Simulation summary

| compound | space group | system | theory | remark | result | experimental value |
|---|---|---|---|---|---|---|
| Al3GaPAs3 | P3m1, #156 | - | r2SCAN+D4 | - | calculated widest gap near the Fermi level 1.722 eV; calculated gap between filled and empty levels 1.722 eV | - |
| Nb2ZrMgO8 | P2, #3 | vanadium incorporated on the Zr sublattice, 1 in every 4 substituted | optPBE-vdW | - | calculated widest gap near the Fermi level 1.702 eV; calculated gap between filled and empty levels 0.297 eV | - |
| WSSe | Pm, #6 | neutral missing S atom (site 1 of 4), periodic cell with 24 atoms | rSCAN | - | calculated widest gap near the Fermi level 0.431 eV; calculated gap between filled and empty levels 0.431 eV | WSSe (P3m1): optical gap = 1.84 eV (film, 1 layer, photoluminescence band centre) |
| SrBiO3 | C2/c | - | HSE | - | calculated widest gap near the Fermi level 1.400 eV; calculated gap between filled and empty levels 1.400 eV | - |
| Te4O9 | R-3, #148 | - | DD-r2SCANH | - | calculated widest gap near the Fermi level 3.703 eV; calculated gap between filled and empty levels 3.703 eV | - |
| silver zinc tin sulfide | I-42m, #121 | - | r2SCAN+D3(BJ) | - | calculated widest gap near the Fermi level 0.699 eV; calculated gap between filled and empty levels 0.699 eV | - |
| SnMg4SiO8 | P3m1, #156 | neutral Sn self-interstitial, periodic cell with 42 atoms | GW (G₀W₀@r2SCAN) | - | calculated widest gap near the Fermi level 4.045 eV; calculated gap between filled and empty levels 4.045 eV | - |
| Sb2Se2Te | R-3m, #166 | - | r2SCAN50 | - | calculated widest gap near the Fermi level 2.441 eV; calculated gap between filled and empty levels 2.441 eV | - |
| KTaN2 | I-42d | C substituting for N, 1 in 16 | HSE | - | calculated widest gap near the Fermi level 1.798 eV; calculated gap between filled and empty levels 1.133 eV; net spin moment of the cell 1 μB; largest spin moment on one atom 0.304 μB | undoped KTaN2 (Pbca): band gap = 2.5 eV (powder, diffuse reflectance) |
| CuTlS | P4/nmm, #129 | N incorporated on the S sublattice, 1 in every 8 substituted | HSE | - | calculated widest gap near the Fermi level 0.534 eV; calculated gap between filled and empty levels 0.000 eV | - |
| HgCd2MgS4 | I-42m, #121 | As incorporated on the S sublattice, 1 in every 16 substituted | PBEsol0 | doubtful: the run may have ended in a false, metastable or unconverged electronic or spin state | calculated widest gap near the Fermi level 1.018 eV; calculated gap between filled and empty levels 0.000 eV | - |
| AlInMgSe4 | I-4, #82 | - | HSE | - | calculated widest gap near the Fermi level 2.843 eV; calculated gap between filled and empty levels 2.843 eV | - |
| scheelite lanthanum niobate | - | Hf incorporated on the Nb sublattice, Hf doping level: 25% | M06-SX | - | calculated widest gap near the Fermi level 5.414 eV; calculated gap between filled and empty levels 0.348 eV; net spin moment of the cell 1 μB; largest spin moment on one atom 0.312 μB | undoped LaNbO4 (monoclinic fergusonite, C2/c): band gap = 4.35 eV (powder, UV-vis diffuse reflectance) |
| Fe6Li6Cs6AsS11 | P1, #1 | - | PBEsol0 | doubtful | calculated widest gap near the Fermi level 1.831 eV | - |
| zircon-type scandium vanadate | - | Fe incorporated on the vanadium sublattice, Fe doping level: 25% | DD-r2SCANH | - | calculated widest gap near the Fermi level 2.658 eV; calculated gap between filled and empty levels 2.658 eV; net spin moment of the cell 3 μB; largest spin moment on one atom 2.498 μB | undoped ScVO4 (I41/amd): optical gap = 3.49 eV (77 K, lowest band of the luminescence excitation spectrum) |
| orthorhombic calcium titanate | - | H incorporated on the O sublattice (5-fold site), 1 in every 24 substituted | GGA-PBEsol | - | calculated widest gap near the Fermi level 2.578 eV; calculated gap between filled and empty levels 0.000 eV | undoped CaTiO3 (perovskite, Pnma): band gap = 3.5 eV (approximate) |